Simulation summary

According to DFT-LDA, MgZn3S3Se (space group #38) (under biaxial strain of -3% in the (001) plane, other dimensions fixed) has a ΔE vs. the undeformed cell of 19.79 meV per atom and an average in-plane stress (σxx + σyy)/2 (tensile > 0) of -5.507 GPa.
At the PET-OMAD-S (machine-learned potential) level, La3Bi2S (space group #71) shows a bulk elastic modulus of 55 GPa.
According to DFT (r2SCAN), Bi2Ga2AlSb5 (space group #160) (at the lattice parameters of In2Ga2AlSb5) has a mean nearest-neighbor separation of 2.786 Å and a mean distance between the bismuth site and the 4 closest atoms of 3.046 Å.
According to DFT (r2SCAN), Sr2HfS4 (space group Pbam) (+1% uniaxial strain along [010], other dimensions held) has a mean nearest-neighbor separation of 2.665 Å, a shortest bond length from S to its first coordination sphere of 2.512 Å and a longest S bond length in the first coordination shell of 2.638 Å.
At the DFT (PBEsol) level, Zr2Ni2AlSb (space group I-42d) shows a θD from elastic constants of 427.9 K.
According to hybrid DFT (HSE06), orthorhombic MgSiN2 (space group Pna21) (+1.6% biaxial strain in the (001) plane) has a theoretical electronic band gap of 5.26 eV. When unstrained MgSiN2 (Pna21) is measured, the band gap is 5.6 eV (X-ray emission and absorption).
According to DFT (r2SCAN), V3Mo3Sb2 (space group #155) has a length of lattice vector a of 7.066 Å, a lattice parameter c of 8.635 Å, a density of 9.129 g/cm³ and a mean nearest-neighbor separation of 2.561 Å.
At the hybrid DFT (HSE06) level, BaCa4Cd (space group #123) ((001) plane strained biaxially by +1.5%) shows a theoretical electronic band gap of 0.00 eV.
At the rVV10 level, C2BrNO (space group #2) (3 GPa) (remark: without LO-TO splitting) shows a highest optical phonon frequency at Γ of 2215 1/cm.
At the DFT (PBEsol) level, AgAlSe2 (space group #115) ((001) plane strained biaxially by +0.75%) shows a volume per atom of 24.2 Å³ per atom. Experimentally, unstrained AgAlSe2 (I-42d) has a volume of 23.83 Å³/atom (diffraction).
At the PET-OMAD-S+D3(BJ) (machine-learned potential) level, SnInPSe (space group #156) shows a GH of 25.56 GPa, a VRH Young's modulus of 64.42 GPa, an elastic stiffness constant C11 of 91.92 GPa, an elastic stiffness constant C12 of 26.79 GPa, an elastic stiffness constant C13 of 27.45 GPa and an elastic stiffness constant C33 of 61.90 GPa.
According to MACE-MPA-0 (machine-learned potential), K4AuHCl2 (space group P2/m) has a softest optical mode frequency at q = 0 (negative if unstable) of 39.25 1/cm.
According to PBEsol+DMFT, SrRuP (space group #129) ((001) plane strained biaxially by -2.4%) has a largest persistent d-electron local moment in the paramagnet of 0.047 μB, a largest instantaneous d-shell moment m_inst of 1.420 μB and an effective mass enhancement of 1.063.
According to DD-r2SCANH, LaBiO2Se (space group #11) has a theoretical minimum direct band gap of 3.786 eV.
At the DFT (PBEsol) level, In7N3Sb4 (space group #146) (6 GPa) shows a softest optical mode frequency at q = 0 (negative if unstable) of 29.66 1/cm.
At the DFT (r2SCAN) level, YScS2 (space group #123) shows a D(E) averaged from about 0.4 eV below to about 0.4 eV above EF of 0.510 states/eV per atom, a GH of 51.72 GPa, a VRH Young's modulus of 132.6 GPa, a highest zone-center phonon frequency of the computed cell of 335.6 1/cm, a ΔH_mix relative to ScS (Fm-3m) and YS (Fm-3m) of 37.05 meV per atom and an isotropic Poisson ratio (VRH) of 0.281.
According to DFT (PBEsol), Co3GeAl2 (space group P4/mmm) has a ΔHf of -0.46 eV per atom.
At the DFT (r2SCAN) level, HfTaNbSi6 (space group P2) shows an electron-phonon resistivity at 300 K of 15.6 μΩ-cm.
According to DFT (PBEsol), Fr2AsCl5 (space group I4mm) (+1.5% biaxial strain in the (001) plane) has a static εr of 7.1.
According to DFT (PBEsol), Cd4Zn3S6Se (space group #160) ((0001) plane strained biaxially by -0.5%) has a ΔE vs. the undeformed cell of 0.384 meV per atom and an average in-plane stress (σxx + σyy)/2 (tensile > 0) of -0.545 GPa.
At the hybrid DFT (HSE06) level, KGaO2 (space group #122) shows a theoretical electronic band gap of 4.82 eV.
At the DFT (PBEsol) level, RuRh2Ag (space group #123) shows a ΔHf of 0.12 eV per atom.
According to HISS, CsK4CuO2Se (space group #123) (+1.5% uniaxial deformation along [001], cell otherwise fixed) has a theoretical minimum direct band gap of 3.087 eV.
According to hybrid DFT (HSE06), Ta5Mo (space group #12) has a theoretical electronic band gap of 0.00 eV.